Computed values

CsGaBr3 (cesium gallium bromide) in R-3m, #166 was studied in rev-vdW-DF2, where its E_form equals -1.26 eV/atom. CuTeSeCl in P21/c, #14 was studied in HSE06 hybrid DFT, where its computed smallest direct band-gap energy E_g,dir equals 1.88 eV. Within r2SCAN meta-GGA, intermetallic NpGa6 in P4bm, #100 is found to have an E_form of -0.27 eV/atom. NaSCN (sodium thiocyanate) in Pnma, #62 was studied in r2SCAN meta-GGA, where its E_form equals -0.45 eV/atom. As measured, NaSCN (Pnma) has a formation enthalpy of -175 kJ/mol (298 K). Within HSE06+D3, HgCdO2 in C2/m is found to have a volume of 15.1 Å³ per atom. In the lab, HgCdO2 (C2/m) shows a volume of 15.04 Å³/atom (diffraction). ThHfO4 (thorium hafnium oxide) in I41/a, #88 was studied in r2SCAN+rVV10, where its crystal density equals 9.88 g/cm³, its E_hull (compound itself excluded from the hull) equals 79 meV/atom and its crystal binding energy relative to isolated atoms equals 8.06 eV/atom. Within HSE06 hybrid DFT, CsNdS2 (cesium neodymium sulfide) in P63/mmc, #194 (remark: 4f levels left out) is found to have a computed smallest direct band-gap energy E_g,dir of 3.41 eV. Within r2SCAN+U, RbFePtF6 (rubidium iron platinum fluoride) in F-43m, #216 is found to have a net spin moment of 0.33 μB/atom.